Simulation summary

| compound | symmetry | experiment | theory | mean atomic volume [Å³/atom] |
|---|---|---|---|---|
| BaAg2 | P6/mmm | BaAg2 (Imma): volume = 27.99 Å³/atom (293 K, diffraction) | SevenNet-0 (machine-learned potential) | 31.0 |